DFT results

| Formula | Space group | System | Method | Average volume per atom [Å³ per atom] | experimental value |
|---|---|---|---|---|---|
| iron aluminum tungsten oxide (FeAl7W8O32) | Cm | - | r2SCAN+U | 10 | - |
| intermetallic Fe4GaAl3 | Pmmm | - | r2SCAN | 13 | - |
| intermetallic V3Ni | Pm-3n | - | r2SCAN | 12 | - |
| intermetallic Li3Y2Rh4 | P-3m1 | - | r2SCAN | 16 | - |
| Ni6CuAl | P4/mmm | - | r2SCAN+rVV10 | 11 | - |
| BF8Sb | P2_1/c | - | r2SCAN | 15 | - |
| barium copper tin selenide (BaCu2SnSe4) | Ama2 | - | HSE06+D3 | 25 | volume = 26.37 Å³/atom (298 K, diffraction) |
| LiBaYTe3 | Cmcm | - | r2SCAN+rVV10 | 32 | - |
| intermetallic V8Ru | I4/mmm | - | r2SCAN | 13 | - |
| intermetallic ErNiAl2 | Cmcm | - | r2SCAN | 17 | - |
| BaNpO4 | Pbcm | - | r2SCAN+U | 16 | - |
| intermetallic V2Pt3 | Immm | - | r2SCAN | 15 | - |
| Ge7MoTe16 | I-4 | - | r2SCAN+rVV10 | 33 | - |
| intermetallic Li3Pd3Be2 | P4mm | - | r2SCAN | 13 | - |
| SSeZr | P2_1/m | - | r2SCAN+rVV10 | 24 | - |
| intermetallic RaPd6Ga4 | P-6m2 | - | r2SCAN | 17 | - |
| AuGeTe | P-3m1 | - | r2SCAN+D4 | 28 | - |
| AsSc3Te3 | P2_1/m | - | r2SCAN+rVV10 | 27 | - |
| intermetallic Tb2Mg | I4/mmm | - | r2SCAN+rVV10 | 29 | - |
| intermetallic Sc2PdAl8 | P4/mmm | - | LDA | 16 | - |
| intermetallic Nb2Mn3Al | P6_3/mmc | - | r2SCAN | 15 | - |
| magnesium cadmium telluride (MgCd4Te5) | I-4 | - | r2SCAN | 35 | - |
| Ba3Nb2S7 | I4/mmm | - | r2SCAN+rVV10 | 25 | - |
| C36Hf6Nb30O | Cm | without spin polarization | r2SCAN | 11 | - |
| intermetallic Sc2Ni2Pb | Cmmm | - | r2SCAN | 18 | - |
| CuGe24IrP6Si32 | P1 | - | r2SCAN | 21 | - |
| BSeTa | Cmcm | - | r2SCAN+rVV10 | 15 | - |
| As2PSr | C2/m | - | r2SCAN+rVV10 | 24 | - |
| γ-In2Se3 | P61 | - | r2SCAN | 30 | volume = 28.22 Å³/atom (diffraction) |
| GeRb2Se3 | P-1 | - | r2SCAN | 35 | GeRb2Se3 (C2/m): volume = 33.99 Å³/atom (diffraction) |
| CuPPtSe2 | Cmc2_1 | - | r2SCAN+rVV10 | 18 | - |
| calcium nickel carbide (CaNi4C) | Cmcm | - | r2SCAN | 15 | - |